| Formula | Space group | System | Theory | Remark | Highest zone-center phonon [cm⁻¹] | experiment |
|---|---|---|---|---|---|---|
| trigonal CsF6HgLi | P312 | - | DFT-r2SCAN | without LO-TO splitting | 462 | - |
| MgSiO3 | R32 | at 6 GPa | DFT-PBEsol | without LO-TO splitting | 836 | MgSiO3 (R-3) at ambient pressure: highest zone-centre phonon 802 cm⁻¹ (powder, 293 K, Raman spectroscopy) |